crystal, space group, case, theory, remark, calculated band gap [eV], expt.
K5H4F, R-3m, -, DFT-r2SCAN, -, 3.92, -
MgSc4Co5, "P4/mmm, #123", on the lattice of MgV4Co5, MS0, -, 0.00, -
CdZrN2, "I41/amd, #141", -, MS2, -, 0.57, -
MgCdSeTe, "R3m, #160", -1% biaxial strain in the (10-10) plane, evGW0@PBEsol, -, 1.94, -
NbGaO2, "R-3m, #166", -, PBEsol+DMFT, -, 0.00, -
YTaN2O, "Pmc21, #26", -, DFT (LDA), -, 2.39, "YTaN2O (alloy, Pnma): band gap = 2.1 eV (diffuse reflectance)"
Sr2Ca2Bi2Se, "I4/mmm, #139", at 4 GPa, DFT-HSE06, -, 1.10, -
rock-salt YN, Fm-3m, +0.8% biaxial strain in the (110) plane, DFT-HSE06, -, 1.07, unstrained YN (Fm-3m): band gap = 1.5 eV
ordered GaSb0.5As0.5, "Cmmm, #65", -, M11, doubtful: a label or description may not fit the structure that was computed, 4.56, "GaSb0.5As0.5 (alloy, F-43m): band gap = 0.81 eV"
aluminium oxide, "Pnma, #62", -, AK13, -, 5.49, "Al2O3 (α, R-3c): band gap = 8.8 eV (300 K)"
Ta7W, "Cmmm, #65", -1% uniaxial strain along [100], DFT-PBEsol, -, 0.00, -
Mn4CoIr7, "C2, #5", on the lattice of Ru4CoIr7, DFT-PBEsol, doubtful, 0.00, -
HfV2N3, "P21/m, #11", -, PBEsol+DMFT, -, 0.00, -
Ca2Sc3O6, "C2/m, #12", -, DFT (LDA), -, 0.00, -
CdFe2O4, Imma, -, HSE03, -, 2.32, CdFe2O4 (Fd-3m): band gap = 2.3 eV (n-type)
Cu6MoO8, Pm-3, -, mBEEF, -, 0.00, -
V5CoSi2, "P-4m2, #115", -, r2SCAN-L, -, 0.00, -
NiAl4, I4/m, +1.2% biaxial strain in the (001) plane, DFT-r2SCAN, -, 0.00, -
germanium oxide, "Pbca, #61", -, DD-r2SCANH, -, 5.12, "GeO2 (rutile, P42/mnm): band gap = 4.68 eV"
BaAlBO3F2, P63/m, -, LMBJ, -, 8.71, BaAlBO3F2 (P-62c): optical gap = 7.52 eV (UV absorption edge)
SrCuPb, "P63/mmc, #194", -, DFT-HSE06, doubtful: it relaxed to a cell whose proportions differ from the given one's by over 8%, 0.00, -
Cu2SnS2Te, "Imm2, #44", -, PBEsol0, -, 1.62, -
CuPtAgAl, "F-43m, #216", -, r2SCAN-L, -, 0.00, -
AlBN2, "P3m1, #156", -, GW (G0W0@r2SCAN), -, 5.83, -